Computed values

According to rev-vdW-DF2, a 2D sheet of CoO₈I₂ in R3̄, rhombohedral (1-layer-thick film) has a largest atomic spin magnetic moment of 0.076 μ_B.
At the r²SCAN+rVV10 level, FeSbO4 in Cmmm shows a largest atomic spin magnetic moment of 3.940 μ_B.
According to PBE, a 2D sheet of CdCl2-type cobalt chloride (1-layer-thick film) has a largest atomic spin magnetic moment of 2.457 μ_B.
At the rev-vdW-DF2 level, a sheet of CrSBr in Pmmn (1 layer) shows a largest atomic spin magnetic moment of 2.885 μ_B.
According to PBE, beta-manganese pyrovanadate (remark: not the ground state) has a largest atomic spin magnetic moment of 3.825 μ_B. Experimentally, Mn2V2O7 (alpha, triclinic, P-1) has an ordered moment of 5.19 μB (single crystal, for Mn, 4 K, single-crystal neutron diffraction refinement).
At the PBEsol level, CuMnO2 in P-1 shows a largest atomic spin magnetic moment of 3.051 μ_B. Measurements on CuMnO2 (P-1) find an ordered moment of 3.03 μB (triclinic low-temperature crednerite (C-1 setting), for Mn, 4 K, neutron powder diffraction).
At the PBE+U level, Co₃O₄ (cobalt(II,III) oxide) in Fd3̄m, cubic (remark: doubtful: the moment doesn't fit the electron count, so bands are partly filled on this k-mesh) shows a largest atomic spin magnetic moment of 2.909 μ_B. Measurements on Co3O4 (Fd-3m) find an ordered moment of 3.4 μB (spinel, for Co, neutron diffraction).
At the PBE0 level, LaBi2FeO6 in R3 shows a largest atomic spin magnetic moment of 4.192 μ_B.
At the HSE06 level, N substituting for O in CeRuPO in P4/nmm (25% N) shows a largest atomic spin magnetic moment of 0.713 μ_B.
At the HSE06 level, Hg₂MnReO₆ in Fm3̄m, cubic (remark: not the ground state) shows a largest atomic spin magnetic moment of 3.913 μ_B.
At the HSE03 level, a 2D sheet of CoCrS₂Br₂ in Pmm2, orthorhombic (N = 2 layers) shows a largest atomic spin magnetic moment of 2.808 μ_B.
According to PBE, a 2D sheet of CrCl₃ (chromium(III) chloride) has a largest atomic spin magnetic moment of 2.725 μ_B.
According to HSEsol, a neutral W vacancy in WMoS2Se2 in P-6m2 (24-atom cell) has a largest atomic spin magnetic moment of 0.000 μ_B.
At the PW91 level, MnCl₂ (manganese(II) chloride) in Ccce, orthorhombic shows a largest atomic spin magnetic moment of 4.365 μ_B.
At the PBEsol+U level, MnWO₄ (manganese tungstate) in P2/c, monoclinic shows a largest atomic spin magnetic moment of 4.569 μ_B. Experiment gives MnWO4 (P2/c) an ordered moment of 4.5 μB (wolframite, monoclinic P2/c, for Mn, 9 K, neutron diffraction).
According to PBE, FeTaO4 in Cmcm has a largest atomic spin magnetic moment of 4.028 μ_B. In the lab, FeTaO4 (P42/mnm) shows an ordered moment of 2.96 μB (for Fe, 77 K).
According to MS2, a sheet of Ge2CrMoTe6 has a largest atomic spin magnetic moment of 2.869 μ_B.
At the PBE level, Hf2TiVO8 in Cm shows a largest atomic spin magnetic moment of 0.952 μ_B and a mixing energy relative to Ti₃VO₈ and Hf₃VO₈ in the Cm structure of 18.31 meV per atom.
At the r²SCAN level, A15 vanadium-gallium shows a largest atomic spin magnetic moment of 0.436 μ_B.
According to PBE, a Vac_As⁰ center (site 3 of 6) in In₅AlAs₆ in P3m1, trigonal (36-atom supercell) has a largest atomic spin magnetic moment of 0.177 μ_B.
According to PBE, a Vac_F⁰ center (site 3 of 3) in MgMn₃F₈ in Immm, orthorhombic (24-atom supercell) has a largest atomic spin magnetic moment of 4.618 μ_B.
At the LDA level, a 2D sheet of Cr₂Si₂TeS₅ (remark: not the ground state) shows a largest atomic spin magnetic moment of 3.310 μ_B.
According to PBEsol, LiCrS₂ in C2/m, monoclinic has a largest atomic spin magnetic moment of 2.524 μ_B. In the lab, LiCrS2 (P-3m1) shows an ordered moment of 2.26 μB (for Cr, powder neutron diffraction).
According to r²SCAN+D3(BJ), a Bi_S center in a sheet of In₆TeSe₃S₂ (1 of 6 replaced) has a largest atomic spin magnetic moment of 0.139 μ_B.
At the PBE+D2 level, corundum V2O3 in R-3c shows a largest atomic spin magnetic moment of 0.820 μ_B. Experiment gives it an ordered moment of 1.2 μB (for V).
At the LDA level, AgCrS₂ (silver chromium disulfide) in R3m, rhombohedral shows a largest atomic spin magnetic moment of 3.189 μ_B. Experimentally, it has an ordered moment of 2.66 μB (for Cr, at 1.5 K, by neutron diffraction, on a powder).
According to r²SCAN+rVV10, FeAlO3 in R32 has a largest atomic spin magnetic moment of 3.780 μ_B.
At the HSE06 level, ZnCdNi₄O₈ in F4̄3m, cubic shows a largest atomic spin magnetic moment of 1.143 μ_B.
At the AM05 level, CoCu₃ in Pm3̄m, cubic shows a largest atomic spin magnetic moment of 1.410 μ_B.
According to PBEsol, the (112̄0) facet of CuCrS₂ (copper chromium disulfide) in R3m, rhombohedral (3.5 Å thick) has a largest atomic spin magnetic moment of 2.832 μ_B.
According to PBE, EuAl₄ in I4/mmm, tetragonal has a largest atomic spin magnetic moment of 6.542 μ_B.
According to PBE, the (100) facet of MgNiF₄ in Cmmm, orthorhombic (13.2 Å thick) has a largest atomic spin magnetic moment of 1.665 μ_B.